r2SCAN gives TiZn2Si [P4/mmm, #123] a volume per atom of 14 Å3/atom. r2SCAN gives W3Ta2C5 [P-6m2, #187] a volume per atom of 11 Å3/atom. r2SCAN+D3(BJ)-ATM gives As4S5 [P21, #4] a volume per atom of 26 Å3/atom. Experiment gives As4S5 (P21/m) a volume of 25.17 Å³/atom (diffraction). PBEsol gives Sr2OPo [P4/nmm, #129] a volume per atom of 27 Å3/atom. SG4 gives CsHS [P21/m] a volume per atom of 30 Å3/atom. r2SCAN+rVV10 predicts that Hf3VCN2 [I4mm, #107] has a volume per atom of 13 Å3/atom. r2SCAN predicts that ZrGeO4 [Cmmm, #65] ((010) biaxial strain, ε = -0.75%) has a volume per atom of 11 Å3/atom. As measured, unstrained ZrGeO4 (I41/a) has a volume of 10.41 Å³/atom (diffraction). PET-OMat-S (machine-learned potential) predicts that GaIn4As5 [Imm2] has a volume per atom of 28 Å3/atom. PET-OMAD-S (machine-learned potential) gives SrLaAu2P2 [P-3m1, #164] (uniaxial strain ∥ [11-20]: -3.6%) a volume per atom of 22 Å3/atom. PET-MAD-S 1.6 (machine-learned potential) gives Nb3C2 [P-3m1, #164] a volume per atom of 13 Å3/atom. r2SCAN predicts that ordered Hg0.5Zn0.5S [Pmc21, #26] has a volume per atom of 23 Å3/atom. r2SCAN gives BeCd2SSe2 [P3m1, #156] a volume per atom of 19 Å3/atom. PET-OMat-S (machine-learned potential) gives ordered Mg0.5Cd0.5Se [Cm, #8] a volume per atom of 28 Å3/atom. MACE-MPA-0+D3(BJ) (machine-learned potential) gives Ga3P2As [P3m1, #156] ((0001) biaxial strain, ε = +1.5%) a volume per atom of 22 Å3/atom. PET-OMAD-S (machine-learned potential) predicts that MoRuAg [I4mm, #107] has a volume per atom of 15 Å3/atom. r2SCAN gives α-RbN3 [I4/mcm, #140] a volume per atom of 19 Å3/atom.